| compound | space group | case | theory | remark | result | expt. |
|---|---|---|---|---|---|---|
| Nb-Co-Mo compound NbCoMo$_{4}$ | Cmm2 | +0.8% biaxial strain in the (001) plane | SCAN | - | density of states within about 0.2 eV of the Fermi level 0.723 states/eV per atom | - |
| Fe$_{2}$Sb (iron antimonide) | P4/nmm | - | N12 | - | volume 14.5 Å³/atom | - |
| α-zinc diphosphide | - | +4.5% shear strain between [001] and [100] | r2SCAN | - | static permittivity 10.0 | unstrained ZnP2 (P21/c): static permittivity 9.3 (along c) |
| NaAlHfO$_{4}$ (sodium aluminum hafnium oxide) | I$\bar{4}$ | - | HSEsol | - | theoretical smallest direct gap 5.737 eV; hole mass (harmonic mean over directions) 3.555 m_e | - |
| ordered Mg$_{0.5}$Zn$_{0.5}$SnAs$_{2}$ | I$\bar{4}$ | +2% biaxial strain in the (100) plane, other dimensions held | PET-OMat-S (machine-learned potential) | - | energy relative to the unstrained cell 7.198 meV/atom; mean in-plane stress, positive in tension 1.969 GPa | - |
| ordered Sc$_{2}$In$_{0.5}$Al$_{0.25}$Ga$_{0.25}$ | Imm2 | - | HSE06 | - | energy of formation -0.45 eV/atom | - |
| ordered Mg$_{0.5}$Cd$_{0.25}$Zn$_{0.25}$Te | Pmm2 | +3.38% shear strain between [010] and [100] | r²SCAN+D3(BJ)-ATM | - | static permittivity 8.8 | - |
| HfPd | P4/nmm | - | MS-B86bl | doubtful | mean Fermi velocity 2.718 10⁵ m/s | - |
| Cs$_{3}$TlF$_{4}$ (cesium thallium fluoride) | R3m | -1% biaxial strain in the (0001) plane | GW (G0W0 from r²SCAN) | - | theoretical smallest direct gap 7.267 eV | - |
| W-Ru compound WRu$_{3}$ | Pmm2 | - | TM | doubtful: it includes the strain energy of another functional's geometry | energy of formation -0.01 eV/atom | - |
| ordered AuIn$_{0.5}$Al$_{0.5}$SSe | C2 | -3% biaxial strain in the (010) plane | r2SCAN | - | lowest optical phonon at the zone centre (negative if imaginary) 17.05 cm⁻¹; mean electronic relative permittivity 7.007; long-wavelength refractive index (mean over directions) 2.647 | - |
| V-Nb compound VNb | Fd$\bar{3}$m | on the lattice of TaNb | PBEsol | - | density of states within about 0.2 eV of the Fermi level 1.924 states/eV per atom; mean Fermi velocity 3.487 10⁵ m/s; spin polarisation near the Fermi level -7.37 % | - |
| sodium metaborate | I$\bar{4}$2d | on the lattice of AgBO2 | HSE06 | - | theoretical smallest direct gap 7.451 eV | - |
| WTlOBr$_{4}$ | C2/m | - | HISS | - | density of states within about 0.4 eV of the Fermi level 0.334 states/eV per atom | - |
| Ta5Sn | Cmmm | - | r2SCAN | - | volume 18.4 Å³/atom | - |
| ordered W$_{0.25}$Mo$_{0.75}$Te$_{2}$ | Imm2 | - | rVV10 | - | energy of formation -0.13 eV/atom | - |
| V$_{4}$AuC$_{2}$P | P$\bar{6}$m2 | - | r²SCAN+SOC | - | energy of formation -0.65 eV/atom | - |
| CrFe2Rh | I4/mmm | - | LDA | doubtful: it includes the strain energy of another functional's geometry | energy of formation 0.02 eV/atom | - |
| Hf$_{2}$VNbN$_{4}$ (hafnium vanadium niobium nitride) | P3m1 | on the lattice of Hf2TaNbN4 | PBEsol | - | density of states within about 0.2 eV of the Fermi level 0.414 states/eV per atom | - |
| Sc2ZrInO | P4/mmm | - | PBEsol | - | density of states within about 0.4 eV of the Fermi level 0.742 states/eV per atom | - |
| L12 Mn$_{3}$Ge | Pm$\bar{3}$m | +1.2% uniaxial strain along [001] | HSE06 | doubtful | lowest optical phonon at the zone centre (negative if imaginary) 148.6 cm⁻¹ | - |
| ordered PbGe$_{0.5}$Sn$_{0.5}$ | P3m1 | -2.4% biaxial strain in the (0001) plane | HSE03 | - | volume 34.0 Å³/atom | - |
| ordered Ba$_{0.5}$Sr$_{0.5}$SeO$_{4}$ | R$\bar{3}$ | - | HISS+SOC | - | mean electron mass 0.49 m_e | - |
| Zr-Ru-Cu compound ZrRuCu$_{2}$ | P4/mmm | - | OFR2 | doubtful: it includes the strain energy of another functional's geometry | energy of formation -0.22 eV/atom | - |